First-principles data

Measurements on InAs (wurtzite, P63mc) find a band gap of 0.44 eV (nanostructure, 300 K, polarized photocurrent spectroscopy).
Q: What does HSE06 hybrid DFT give for substitutional Ag on the In site in wurtzite InAs (1 in 18)?
A: The calculated widest DOS gap near the Fermi level EF is 0.235 eV and the calculated energy gap between occupied and unoccupied states is 0.000 eV.

Q: What does SCAN+rVV10 give for a neutral Al antisite on the Ir site (8-fold site) in Al4Ir5Ta (P4/mmm) (40-atom cell, from the pure elements) (remark: doubtful: it includes the strain energy of another functional's geometry)?
A: The formation enthalpy is 2.56 eV.

Q: What does r2SCAN meta-GGA give for Ga substituting for V in A15 V3Au (Pm-3n) (1 in 24)?
A: The energy of substitution is -0.29 eV.

Q: What does PET-OMAD-S (machine-learned potential) give for Hg2CdMgS4 (I-42m)?
A: The V/N is 24.4 Å³/atom.

Task: estimate the r2SCAN meta-GGA result for a neutral vacancy on the P sublattice in TiBaP2S8 (P-3) (36-atom cell).
Answer: avg. 1NN radial relaxation around the defect (+ outward, − inward) -0.481 Å and largest displacement of a host atom 1.996 Å

Task: estimate the HSE06 hybrid DFT result for a neutral O vacancy (site 5 of 5) in Sc2HfSiO7 (Cm) (44-atom cell).
Answer: avg. 1NN radial relaxation around the defect (+ outward, − inward) -0.033 Å and largest displacement of a host atom 0.155 Å

Task: estimate the SG4 result for GaCuMg6O8 (P4/mmm).
Answer: density of electronic states g(E) within roughly 0.4 eV on either side of the Fermi level 0.048 states/eV per atom

Task: estimate the r2SCAN meta-GGA result for the (101) face of SnGaMg4 (P4/mmm) (3.8 Å film).
Answer: average nearest-neighbour interatomic distance 2.750 Å, separation of the film's two opposite outermost atomic planes 1.520 Å and minimum interatomic distance 2.716 Å

Task: estimate the DFT (PBEsol) result for Mn2Ba3S6 (Fmmm).
Answer: density of electronic states g(E) within roughly 0.4 eV on either side of the Fermi level 0.327 states/eV per atom, spin polarisation of the electronic states near the Fermi level 71.08 % and maximum spin magnetic moment on a single atom 3.413 Bohr magnetons

Q: What does HSE06 hybrid DFT give for LaCoN3 (P-1)?
A: The V/N is 15.5 Å³/atom.

Q: What does MS2 give for PbSnRh6 (Cmmm)?
A: The density of electronic states g(E) within roughly 0.4 eV on either side of the Fermi level is 1.011 states/eV per atom.

Q: What does HSE06 hybrid DFT give for substitutional Bi on the S site in Cu3LaS3 (R-3) (1 in 12)?
A: The energy of substitution is 3.41 eV.

Q: What does HSE06 hybrid DFT give for a (001) slab of Sn2CaTe3 (about 13 Å thick ({110} on the underlying cubic axes))?
A: The calculated min. direct gap is 0.720 eV.

Task: estimate the WC result for the (010) face of Ga2InAs2Sb (Cm) (8.4 Å film).
Answer: conduction band minimum below the vacuum level 3.78 eV

Task: estimate the r2SCAN meta-GGA result for the (0001) face of Rh2Cr (P63/mmc) (12.7 Å film).
Answer: average nearest-neighbour interatomic distance 2.496 Å, separation of the film's two opposite outermost atomic planes 10.30 Å and minimum interatomic distance 2.478 Å

Q: What does PET-OMAD-S (machine-learned potential) give for the (100) surface of Ta4W3Mo4 (C2/m) (14.3 Å film)?
A: The surface energy γ is 3.24 J/m².

Q: What does r2SCAN meta-GGA give for Sb substituting for Bi in Zr4Bi3 (I-43d) (1 in 12)?
A: The energy of substitution is -0.87 eV.

Q: What does HSE06 hybrid DFT give for substitutional Se on the P site in a sheet of GeP (1 in 24)?
A: The energy of substitution is 0.87 eV.

Q: What does r²SCAN+rVV10 give for substitutional Br on the O site (site 4 of 5) in LiHFeAsO5 (P-1) (1 in 20) (remark: not the ground state)?
A: The M_tot per cell is 19 Bohr magnetons and the maximum spin magnetic moment on a single atom is 4.062 Bohr magnetons.

Task: estimate the DFT (PBEsol) result for the (010) face of In5Se (Cm) (5.8 Å film) (remark: doubtful).
Answer: density of electronic states g(E) within roughly 0.2 eV on either side of the Fermi level 0.361 states/eV per atom

In experiments on undoped Sr2SnO4 (Cmce), the optical gap is 4.6 eV (roughly, at an unstated temperature, by optical absorption).
Task: estimate the TPSSh result for Hf substituting for Sr in Sr2SnO4 (Cmce) (1 in 8).
Answer: calculated widest DOS gap near the Fermi level EF 2.797 eV and calculated energy gap between occupied and unoccupied states 2.797 eV

Task: estimate the PET-OMAD-S (machine-learned potential) result for substitutional Br on the S site in sulphotsumoite (Bi3Te2S) (1 in 6) (remark: doubtful: it includes the strain energy of another functional's geometry).
Answer: energy of substitution -0.48 eV

Q: What does PBEsol+DMFT give for the (100) face of AlMnSi (P4/nmm) (9.5 Å film)?
A: The long-time d-shell moment in the paramagnet (maximum over sites) is 2.290 Bohr magnetons and the max. instantaneous d moment is 2.762 Bohr magnetons.

Q: What does DFT (PBEsol) give for AgSc5SeS7 (R3m)?
A: The harmonic average of the effective mass of holes over crystal directions is 0.795 m_e and the excess enthalpy over a mechanical mixture of F-43m Sc5AgS8 and F-43m Sc5AgSe8 is 1.564 meV atom⁻¹.

Q: What does r2SCAN meta-GGA give for Zr2RuRh (Amm2) (remark: doubtful: the cell and its end members may not have kept one structure)?
A: The excess enthalpy over a mechanical mixture of Cmcm ZrRh and Cmcm ZrRu is -19.57 meV atom⁻¹.

Q: What does HSE06 hybrid DFT give for the (100) surface of CaCu2O3 (Pmmn) (6.1 Å film)?
A: The calculated energy gap is 0.00 eV.

Task: estimate the r²SCAN+D3(BJ) result for BiSF (Pnma).
Answer: unit-cell parameter a 6.699 Å, length of lattice vector b 3.913 Å and c-axis lattice parameter 8.564 Å

Q: What does r2SCAN meta-GGA give for a neutral vacancy on the Si sublattice (site 4 of 5) in SiGe (Pmm2) (64-atom cell) (remark: doubtful: a label or description may not fit the structure that was computed)?
A: The avg. 1NN radial relaxation around the defect (+ outward, − inward) is -0.563 Å.

Q: What does MS1 give for the (100) face of AuPd (Pmma) (9.3 Å film)?
A: The work function is 5.26 eV.

Task: estimate the DFT (PBEsol) result for a neutral Sr antisite on the Pt site (4-fold site) in Pt4Sr2Si3 (C2) (36-atom cell, from the pure elements).
Answer: formation enthalpy 2.27 eV

Q: What does r²SCAN+rVV10 give for the (010) surface of Mg2CdZnO4 (Cm) (6.7 Å film)?
A: The valence band maximum below the vacuum level is 5.85 eV.

Task: estimate the r2SCAN meta-GGA result for substitutional Au on the Ti site in delta′-Ti2N (I41/amd) (1 in 20).
Answer: density of electronic states g(E) within roughly 0.4 eV on either side of the Fermi level 0.515 states/eV per atom